DFT results

Cd3SeTe2 in Imm2, under biaxial strain of +0.75% in the (010) plane / r2SCAN+rVV10 / mean atomic volume 32.8 Å³/atom
GaCu2 in I4/mmm / PET-MAD-S 1.6 (machine-learned potential) / enthalpy of formation -0.07 eV/atom
ScGaSi2O7 in C2, 15 GPa / DFT-PBEsol / mean atomic volume 10.0 Å³/atom
Sc2O2S in P63/mmc / DFT-PBEsol / mean atomic volume 13.3 Å³/atom; vs measured: volume = 13.43 Å³/atom (diffraction)